Simulation summary

Calculations on Hf3 O8 W1 (space group No. 21) with DFT (PBEsol) yield a lowest zone-centre optic mode frequency (negative when imaginary) of 84.51 cm^-1. With PET-MAD-S 1.6 (machine-learned potential), we obtain for fluorite-type LaH2 (space group Fm-3m) a bulk modulus of 50 GPa. In experiments on it, the bulk modulus is 66.7 GPa (at room temperature, by high-pressure x-ray diffraction). With DFT (PBEsol), we obtain for Co6 Mo1 Ta1 (space group No. 123) (at 5 GPa) a density of states within about 0.2 eV of the Fermi energy of 0.913 states/eV per atom. Calculations on Ga1 Zr2 (space group No. 140) (with the lattice vectors of Zr2Ni) with DFT (PBEsol) yield a density of states within about 0.2 eV of the Fermi energy of 0.808 states/eV per atom. With DFT (PBE), we obtain for HfSiO4 (space group Cmmm) (remark: without LO-TO splitting) a highest Γ-point phonon frequency of 832 cm^-1. As measured, HfSiO4 (I41/amd) has a highest zone-centre phonon of 1022 cm⁻¹ (powder, Raman spectroscopy). With SevenNet-l3i5 (machine-learned potential), we obtain for InAl3O6 (space group R-3) an elastic stiffness constant C44 of 68.79 GPa, a Poisson's ratio from the Hill-averaged bulk and shear moduli of 0.256, a longitudinal sound velocity vl (polycrystalline) of 8.049 km/s, a transverse acoustic velocity vT in polycrystalline form of 4.613 km/s and an elastic Debye temperature θD of 699.6 K. With DFT (PBE), we obtain for Co1 F4 Mn1 (space group No. 35) (under uniaxial strain of -1.6% in the [010] direction) a magnetic moment per atom of 0.00 μB per atom. With DFT-LDA, we obtain for cubic titania (space group No. 225) a calculated VBM–CBM gap of 0.97 eV. Experimentally, TiO2 (phase not stated) has a band gap of 3.0 eV (298 K). With rev-vdW-DF2, we obtain for VMo3Te2S6 (space group Pm) (-0.8% uniaxial strain along [100]) a density of states within about 0.4 eV of the Fermi energy of 0.397 states/eV per atom. Calculations on As4 Ga5 P1 (space group No. 160) (biaxially strained by +1% in the (0001) plane) with HSE03 yield a calculated smallest direct gap of 1.236 eV. As measured, unstrained As4 Ga5 P1 (alloy, F-43m) has a band gap of 1.62 eV (300 K). Calculations on Mg2 Mn2 Se1 Te3 (space group No. 156) with SevenNet-l3i5 (machine-learned potential) (remark: not the ground state) yield an elastic stiffness constant C11 of 42.46 GPa, an elastic stiffness constant C12 of 62.57 GPa, an elastic stiffness constant C13 of 29.65 GPa, an elastic stiffness constant C33 of 73.31 GPa and an elastic stiffness constant C44 of -2.41 GPa. With RPBE, we obtain for strontium lanthanum gallate (space group No. 107) a calculated smallest direct gap of 3.697 eV. Calculations on Gd1 In1 N2 (space group No. 166) (biaxially strained by +2% in the (0001) plane) with WC yield a maximum local spin moment of 6.900 μ_B. With DFT (PBEsol), we obtain for barium magnesium niobium oxide (space group No. 164) (at 10 GPa) a volume of 12.8 A^3/atom. As measured, Ba3MgNb2O9 (P-3m1) at ambient pressure has a volume of 13.64 Å³/atom (diffraction). Calculations on Co1 Gd2 Ge2 (space group No. 12) with PBE+U yield a volume of 20.5 A^3/atom. With GLLB-SC, we obtain for SnSi3O8 (space group Cmmm) an electron effective mass of 0.39 m₀. With DFT (PBE), we obtain for Co7 Fe1 (space group No. 123) (shear strain of +1.12% between the [110] and [001] directions) an average nearest-neighbour interatomic distance of 2.463 Å, a minimum first-shell coordination distance d_min of Co of 2.450 Å and a longest Co bond length in the first coordination shell of 2.573 Å. Calculations on As2 Ga1 In1 (space group No. 160) (with the lattice vectors of InGaP2) with revPBE+D3(BJ) yield a calculated VBM–CBM gap of 0.47 eV. Experimentally, Ga0.5In0.5As (alloy) has a band gap of 0.8 eV (polycrystal, 100 K, direct, n = 5e16 to 2.5e18 cm-3, photoconductivity). With LDA+U, we obtain for Cd2 Mg1 O6 W1 (space group No. 87) (with the lattice vectors of Sr2MgWO6) (remark: doubtful) a hole eff. mass (directional harmonic avg.) of 2.478 m₀. With DFT (PBE), we obtain for Br1 N1 Zn2 (space group No. 62) a calculated VBM–CBM gap of 1.96 eV. Experimentally, Br1 N1 Zn2 (Pna21) has a band gap of 3.28 eV. With DFT-LDA, we obtain for Mo2 Se8 Ta1 W1 (space group No. 156) a density of states within about 0.4 eV of the Fermi energy of 0.205 states/eV per atom. Calculations on titanium monosilicide (space group No. 65) (biaxially strained by +1.5% in the (001) plane) with r2SCAN meta-GGA yield a lowest zone-centre optic mode frequency (negative when imaginary) of 136.3 cm^-1. With DFT (PBE), we obtain for Al1 Ga1 In1 N3 (space group No. 156) (biaxially strained by -0.75% in the (11-20) plane) an out-of-plane strain normal to (11-20) of 0.410 %. Calculations on Sr3MgFe2O6 (space group P4/mmm) with PET-OMat-S (machine-learned potential) (remark: without LO-TO splitting) yield a highest Γ-point phonon frequency of 539 cm^-1.